orthorhombic stannous selenide (Cmcm) (ε = -1.5% along [100], all other strain components zero) was studied in optB88-vdW (remark: doubtful: the k-points may have missed a band edge, or a crossing of bands), where its hole effective mass (harmonic mean over directions) equals 0.136 m_e. Experimentally, unstrained SnSe (orthorhombic, Pnma) has a hole mass of 0.15 m_e (density-of-states).
Within TPSS, tetragonal KYTi2O6 (P4/mmm) (at the lattice parameters of KYHf2O6) (remark: doubtful) is found to have a CBM effective mass of 0.67 m_e.
BaCaF4 (R-3m) (+1.5% biaxial strain in the (11-20) plane) was studied in DFT (PBEsol), where its c equals 20.26 Å, its ρ_calc equals 4.233 g/cm^3, its mean NN distance equals 2.413 Å, its minimum distance from Ba to its nearest neighbors equals 2.601 Å, its longest Ba bond length in the first coordination shell equals 2.687 Å and its strain perpendicular to the (11-20) plane equals -1.787 %.
Within GW (G0W0@PBEsol), monoclinic AlB4N3As2 (Cm) (under 3 GPa pressure) is found to have a calculated direct band gap of 1.606 eV.
Within rev-vdW-DF2, rhombohedral MnBi2Te4 (R-3m) (+1.5% (0001) biaxial strain) is found to have a lattice parameter a of 4.383 Å, a c of 40.34 Å, a ρ_calc of 7.298 g/cm^3, a mean NN distance of 3.011 Å, a minimum distance from Bi to its nearest neighbors of 3.069 Å and a longest Bi bond length in the first coordination shell of 3.307 Å. In experiments on unstrained MnBi2Te4 (R-3m), a = 4.324, c = 40.888 Å (295 K, X-ray powder diffraction).
Within DFT-LDA, hexagonal chromium diselenide (P63/mmc) (remark: without LO-TO splitting) is found to have a top zone-centre optical mode of 414 cm^-1.
Within PET-MAD-S 1.6 (machine-learned potential), tetragonal MoGeSi (I4mm) (-2% (001) biaxial strain) is found to have a cell volume per atom of 13.7 Å^3/atom.
triclinic ordered Sn0.5Si0.25Ge0.25O2 (P1) (+0.8% (010) biaxial strain) was studied in PBE0, where its calculated direct band gap equals 5.008 eV.